Simulation summary

We ran r²SCAN on PbCo2Fe (#225) and found that its enthalpy of formation is 0.28 eV/atom.
When Cs2KTbCl6 (P4/mmm) (P4/mmm order with 67% unlike pairs) is calculated with GGA-PBEsol, the net magnetization is 0.60 μB per atom.
We ran r²SCAN on Sc4Ag2MgAl (R-3m) (+2.25% uniaxial strain along [11-20], other dimensions held) and found that its average nearest-neighbour interatomic distance is 2.938 Å, its shortest bond length from Ag to its first coordination sphere is 2.926 Å and its d_max from Ag to its first coordination shell is 3.578 Å.
We ran HISS+SOC on CsRbPdC2 (P3m1) and found that its theoretical minimum vertical band gap is 2.859 eV.
We ran r²SCAN on ZnLiRbS2 (#119) and found that its theoretical band-gap energy is 3.13 eV.
We ran HSE on Nb2RuTi3 (P63/mmc) and found that its compression modulus is 174 GPa.
We ran GFN1-xTB (tight binding) on 1T-niobium diselenide (#164) (+2.4% uniaxial strain parallel to [11-20]) and found that its D(E) averaged from about 0.2 eV below to about 0.2 eV above E_F is 1.233 states/eV per atom, its Fermi-surface average of v_F is 1.973 10⁵ m/s, its energy relative to the unstrained structure is 1.979 meV per atom and its σ (uniaxial, tension positive) is 1.446 GPa.
We ran r²SCAN on Ga2Cr5Ti (#115) and found that its D(E) averaged from about 0.2 eV below to about 0.2 eV above E_F is 0.682 states/eV per atom.
We ran HSE on Sn2Cd3Se2Te3 (#12) and found that its D(E) averaged from about 0.2 eV below to about 0.2 eV above E_F is 0.040 states/eV per atom.
We ran SCAN+rVV10 on Pt3Zr2 (#139) (remark: doubtful: it includes the strain energy of another functional's geometry) and found that its enthalpy of formation is -1.28 eV/atom.
When IrLi4O4 (#87) is calculated with r²SCAN (remark: not the ground state; doubtful: two programs disagree under PBEsol), the lattice parameter c is 3.595 Å.
In experiments on U3O8 (Amm2), the band gap is 1.89 eV (film, UV-vis spectroscopy). When triuranium octoxide (U3O8) (#65) ((010) biaxial strain, ε = +1.5%) is calculated with GGA-PBEsol (remark: doubtful), the theoretical band-gap energy is 0.00 eV.
We ran DFT-LDA on InAl3NSb3 (R3m) and found that its enthalpy of formation is -0.11 eV/atom.
When CaTiSeO6 (P-31m) is calculated with LAK (remark: doubtful: it includes the strain energy of another functional's geometry), the relative energy vs. P312 ordering is 269.4 meV per atom.
When CrV11 (#65) is calculated with PET-OMat-S (machine-learned potential), the enthalpy of formation is -0.01 eV/atom.
When silver cyanide (AgCN) (#160) ((11-20) biaxial strain, ε = -1%) is calculated with PET-OMAD-S+D3(BJ) (machine-learned potential) (remark: doubtful: it relaxed to a cell whose proportions differ from the given one's by over 8%), the energy relative to the unstrained structure is 2.570 meV per atom and the average in-plane normal stress (+ tensile, − compressive) is -2.725 GPa.
We ran r²SCAN on Cu3AgMo2Ta2 (#99) and found that its enthalpy of formation is 0.24 eV/atom.
We ran SevenNet-l3i5 (machine-learned potential) on Al2Mg3S5Se (#146) and found that its enthalpy of formation is -1.22 eV/atom.
We ran GGA-PBEsol on PtRe3 (#221) (same cell size and shape as Mn3Pt) and found that its average nearest-neighbour interatomic distance is 2.545 Å and its Re-site bond length averaged over the 12 nearest neighbours is 2.545 Å.
When MgAl2SnO6 (P-3m1) is calculated with HSEsol, the theoretical band-gap energy is 1.44 eV.
We ran rev-vdW-DF2 on TaZrSe4 (#12) and found that its D(E) averaged from about 0.2 eV below to about 0.2 eV above E_F is 0.376 states/eV per atom.
We ran HSE on Zn3CdO4 (#115) ((001) biaxial strain, ε = -1.5%) and found that its R(589 nm) is 13.45 %, its refractive index at 589 nm is 2.092, its extinction coefficient k at 589 nm is 0.327, its refractive index at 193 nm is 1.868 and its extinction coefficient k at 193 nm is 0.354.
We ran PET-OMat-S (machine-learned potential) on In2Ag2Au (#107) and found that its enthalpy of formation is -0.06 eV/atom.
When Zn2Hg2SeTe3 (#115) is calculated with GGA-PBEsol, the compression modulus is 48 GPa.
When Pd4Fe3Si (#139) is calculated with HSE (remark: not the ground state; doubtful), the D(E) averaged from about 0.4 eV below to about 0.4 eV above E_F is 0.256 states/eV per atom.
When La2FeAlSe6 (Fm-3m) is calculated with r²SCAN, the D(E) averaged from about 0.2 eV below to about 0.2 eV above E_F is 0.332 states/eV per atom and the largest atomic spin magnetic moment is 3.611 μ_B.
When InGaAl8As4P6 (Pm) (-0.75% biaxial strain in the (001) plane) is calculated with evGW@r2SCAN, the theoretical minimum vertical band gap is 2.038 eV.
We ran HSE on Cd5OTe4 (#119) (-2.4% uniaxial strain parallel to [001]) and found that its theoretical minimum vertical band gap is 1.366 eV.
When BaTiO3 (Pm-3m) is measured, a = 4.012 Å (cubic perovskite, above 200 C) and the density is 6.02 g/cm³ (cubic). When cubic BaTiO3 (Pm-3m) is calculated with GGA-PBEsol, the unit cell dimension a is 3.972 Å, the mass per unit volume is 6.179 g cm⁻³, the average nearest-neighbour interatomic distance is 2.151 Å, the shortest bond length from Ba to its first coordination sphere is 2.809 Å and the d_max from Ba to its first coordination shell is 2.809 Å.
We ran DD-RSH-CAM on monoclinic aluminum niobate (#12) (+4.5% shear deformation between [100] and [010]) and found that its theoretical minimum vertical band gap is 7.064 eV.
We ran r²SCAN on Nb4Mn4Ni4Tl3Ga (P-43m) (remark: not the ground state) and found that its net magnetization is 0.71 μB per atom.
When HfCs2Br5I (#107) ((110) biaxial strain, ε = -1%) is calculated with r²SCAN, the volume per atom is 38.0 Å³/atom.